{"formula": "Cd-ZIF with Cl at the 2-position and N at the 4- and 5-positions of the linker", "xc": "Our DFT code (rVV10)", "elastic modulus under isotropic strain [GPa]": 6.29, "relative static permittivity εr(0)": 2.16, "theoretical density [g/cm^3]": 1.01}
{"formula": "LaCu₂Si₂", "sg": "No. 139", "case": "(103) slab", "xc": "r2SCAN meta-GGA", "surface energy per unit area [J/m²]": 1.24}
{"formula": "La₂Rh₂Ga", "sg": "No. 71", "xc": "r2SCAN meta-GGA", "heat of formation [eV per atom]": -0.82}
{"formula": "LiMgCl3", "sg": "P-31m", "case": "(0001) surface", "xc": "DD-RSH-CAM, with the vacuum from r2SCAN+rVV10", "ionisation energy (DD-RSH-CAM) [eV]": 8.43, "EA (DD-RSH-CAM) [eV]": -0.59}
{"formula": "cubic Li₃Bi", "measured": "band gap = 0.7 eV (thermal gap)", "xc": "HSE06 hybrid DFT", "theoretical band gap Eg [eV]": 0.81}
{"formula": "PbInCl₇", "sg": "No. 12", "case": "(010) slab", "xc": "r2SCAN+rVV10", "surface energy per unit area [J/m²]": 0.20}
{"formula": "GaN: GaN with 1 Mg and 1 Zn added, and 2 Ga and 1 N removed, structure d879f7", "xc": "r2SCAN meta-GGA", "total energy change from the initial state [eV]": -1.09}
{"formula": "ZnTe–CdTe alloy (10% CdTe) doped with P to 10^20 cm⁻³, grown at 1000 °C, anion share 0 and a hydrogen partial pressure of 10^0 bar, with a post-growth anneal at 400 °C", "xc": "Our DFT code (r2SCAN)", "log₁₀ of the free-hole density nh in cm⁻³": 20.00, "EA − EV [eV]": 0.0452, "log₁₀ of the concentration of compensating charges in cm⁻³": 16.97, "μ − μ_sat [eV]": -0.179}
{"formula": "H3CO–Si–NH–Si–OCH3 dimers at +1.5% strain", "xc": "VASP (PBE, half hole)", "N 1s binding energy shift [eV]": -0.93, "right-atom Si 2p BE shift [eV]": 1.39}
{"formula": "LiGdO₂", "sg": "No. 166", "xc": "r2SCAN meta-GGA", "net spin moment [μB per atom]": 0.00}
{"formula": "LaAuO2", "sg": "R-3m", "xc": "HSE06 hybrid DFT", "theoretical band gap Eg [eV]": 3.71}
{"formula": "Ra₃SbO", "sg": "No. 221", "case": "(100) slab", "xc": "r2SCAN+rVV10", "surface energy per unit area [J/m²]": 0.32}
{"formula": "ZrIr", "sg": "No. 221", "xc": "r2SCAN meta-GGA", "theoretical density [g/cm^3]": 13.18, "energy above the convex hull of competing phases [meV/atom]": 129, "cohesive energy [eV per atom]": 7.25, "DOS at EF [per eV per atom]": 0.86}
{"formula": "PbV2O6", "sg": "C2/m", "measured": "PbV2O6 (Pnma): density = 5.88 g/cm³", "xc": "r2SCAN+rVV10", "theoretical density [g/cm^3]": 5.45, "energy above the convex hull of competing phases [meV/atom]": 12, "cohesive energy [eV per atom]": 5.67}
{"formula": "K₃AlF₆", "sg": "No. 225", "xc": "r2SCAN meta-GGA", "theoretical density [g/cm^3]": 2.75, "energy above the convex hull of competing phases [meV/atom]": 18, "cohesive energy [eV per atom]": 4.56}
{"formula": "Ge: germanium with 1 B, 1 C and 1 H added, and 2 Ge removed, structure b6e12f", "xc": "r2SCAN meta-GGA", "total energy change from the initial state [eV]": -0.62}
{"formula": "Ba₂ScNbO₆", "sg": "No. 123", "xc": "r2SCAN meta-GGA", "theoretical density [g/cm^3]": 6.01, "energy above the convex hull of competing phases [meV/atom]": 58, "cohesive energy [eV per atom]": 6.51}
{"formula": "K8Nb2O9", "sg": "P-1", "xc": "r2SCAN meta-GGA", "net spin moment [μB per atom]": 0.00}
{"formula": "InOCl", "sg": "No. 59", "case": "(001) slab", "xc": "band alignment in G0W0 (on r2SCAN's bands)", "G0W0 ionization potential [eV]": 9.22, "E_vac − E_CBM (G0W0, most stable face) [eV]": 4.66}
{"formula": "AsClF₄", "sg": "No. 1", "xc": "r2SCAN+rVV10", "remark": "or more", "largest principal effective mass of holes [m0]": 50}
{"formula": "GaIn₃P₂As₂/AlGa₃As₂Sb₂ (cation first, ε = −0.2% in AlGa₃As₂Sb₂)", "xc": "DFT (PBEsol)", "barrier strain magnitude [%]": 0.131}
{"formula": "Hf₂CoCuGe₂", "sg": "No. 156", "xc": "r2SCAN meta-GGA", "V/N [A^3/atom]": 15.7}
{"formula": "orthorhombic NaMnO₂", "measured": "volume = 10.84 Å³/atom (diffraction)", "xc": "r2SCAN+U", "V/N [A^3/atom]": 10.8}
{"formula": "Ni₃RhAs₂", "sg": "No. 99", "xc": "r2SCAN meta-GGA", "net spin moment [μB per atom]": 0.00}
{"formula": "CuTa₂PS₂", "sg": "No. 186", "xc": "r2SCAN meta-GGA", "heat of formation [eV per atom]": -0.94}
{"formula": "Ti2WC3", "sg": "C2/m", "case": "(131) surface", "xc": "RPBE", "RPBE activation energy for H₂ dissociation from the gas phase [eV]": 0.82, "H₂ dissociation TS energy (RPBE) [eV]": 0.82, "dissociative chemisorption energy of H₂ with fragments on neighbouring sites at the RPBE level [eV]": 0.78}
{"formula": "PdAg₂S", "sg": "No. 63", "case": "(110) slab", "xc": "r2SCAN meta-GGA", "remark": "on (110), nearest to Ag and Pd", "r²SCAN barrier height Eb for dissociative chemisorption of gaseous H₂ [eV]": 1.02, "r²SCAN transition state energy for dissociative chemisorption of H₂ [eV]": 1.02, "E_ads(dissociated H₂, adjacent fragments, r2SCAN) [eV]": 0.39}
{"formula": "YZnGa", "sg": "P63/mmc", "case": "(10-12) surface", "xc": "r2SCAN+rVV10", "work function [eV]": 3.55}
{"formula": "Ta₄Nb₂Hg₂C₃", "sg": "No. 166", "xc": "r2SCAN meta-GGA", "net spin moment [μB per atom]": 0.00}
{"formula": "TlAlS₂", "sg": "No. 140", "xc": "r2SCAN meta-GGA", "theoretical density [g/cm^3]": 5.14, "energy above the convex hull of competing phases [meV/atom]": 39, "cohesive energy [eV per atom]": 3.91}
{"formula": "ordered Sr₀.₂₅Ca₀.₇₅O", "sg": "No. 65", "xc": "r2SCAN meta-GGA", "STH binding energy [eV]": 0.31, "hole polaron level above the VBM [eV]": 1.09}
{"formula": "gamma-Ga", "sg": "No. 63", "case": "(001) slab", "measured": "Ga (Cmce): mean surface energy = 0.77 J/m² (293 K)", "xc": "r2SCAN meta-GGA", "surface energy per unit area [J/m²]": 0.52}